Compound	Symmetry	System	Method	Remark	Result	lab value
O2 Si1	C2, no. 5	[100] axis strained uniaxially by +0.75%	PBEsol	without LO-TO splitting	highest phonon wavenumber at q = 0 (without LO–TO splitting) 1171 cm⁻¹	unstrained O2 Si1 (rutile (stishovite), P42/mnm): highest zone-centre phonon = 967 cm⁻¹ (Raman scattering)
intermetallic Fe3CoNi2	P4/mmm, no. 123	-	MACE-MPA-0 (machine-learned potential)	-	min. optical phonon freq. at Γ (imag. as negative) 91.81 cm⁻¹	-